cubic zirconium(IV) nitride | DFT-PBEsol | volume 10.8 Å³ per atom [experiment: volume 10.94 Å³/atom (diffraction)]
CdO8Si2Zn3 in R-3m | PET-OMAD-S (machine-learned potential) | volume 10.2 Å³ per atom